{"formula": "InAlAs2", "sg": "P3m1", "case": "(11-20) facet, 6.2 Å thick film", "xc": "MS2", "theoretical minimum vertical band gap [eV]": 1.430}
{"formula": "columbite TiO2", "case": "(001) facet, 7.4 Å thick film", "xc": "SCAN", "theoretical minimum vertical band gap [eV]": 2.475, "experiment": "bulk TiO2 (anatase, I41/amd): smallest direct gap = 3.5 eV"}
{"formula": "β-GaSe", "case": "two-dimensional crystal, number of layers: 3", "xc": "DFT-LDA", "theoretical minimum vertical band gap [eV]": 1.309, "experiment": "bulk GaSe (P63/mmc): smallest direct gap = 1.97 eV (powder, diffuse reflectance)"}
{"formula": "Ba3Zn2As4", "sg": "C2/m", "case": "(010) facet, 9.0 Å thick film", "xc": "hybrid DFT (HSE06)", "theoretical minimum vertical band gap [eV]": 0.753}
{"formula": "HfZrO4", "sg": "Cmmm", "case": "(100) facet, 6.8 Å thick film", "xc": "DFT (PBEsol)", "theoretical minimum vertical band gap [eV]": 3.968}
{"formula": "SnSb2Te4", "sg": "R-3m", "case": "two-dimensional crystal, layer number N = 1", "xc": "DFT-LDA", "theoretical minimum vertical band gap [eV]": 0.740}
{"formula": "In3NAs2", "sg": "Imm2", "case": "(100) facet, 6.0 Å thick film", "xc": "DFT (PBEsol)", "theoretical minimum vertical band gap [eV]": 0.791}
{"formula": "1T-SnS2", "case": "two-dimensional crystal, number of layers: 5", "xc": "PBE0@PBE", "theoretical minimum vertical band gap [eV]": 3.165, "experiment": "bulk SnS2 (P-3m1): smallest direct gap = 2.88 eV (optical measurement)"}
{"formula": "LiBC", "sg": "P6_3/mmc", "xc": "PBE0@PBE", "theoretical minimum vertical band gap [eV]": 2.509}
{"formula": "GaAlN2", "sg": "R3m", "case": "(11-20) surface, 9.4 Å film", "xc": "r2SCAN+rVV10", "theoretical minimum vertical band gap [eV]": 2.581}
{"formula": "RbSbF6", "sg": "R-3", "case": "(11-20) surface, 3.9 Å film", "xc": "HSEsol", "theoretical minimum vertical band gap [eV]": 7.997}
{"formula": "rock-salt RbCl", "sg": "Fm-3m", "case": "(001) surface, 6.7 Å film", "xc": "DFT-LDA", "theoretical minimum vertical band gap [eV]": 4.594, "experiment": "bulk RbCl (rocksalt, Fm-3m): band gap = 8.2 eV (80 K, direct, Γ15(3/2)-Γ1 interband threshold, optical absorption)"}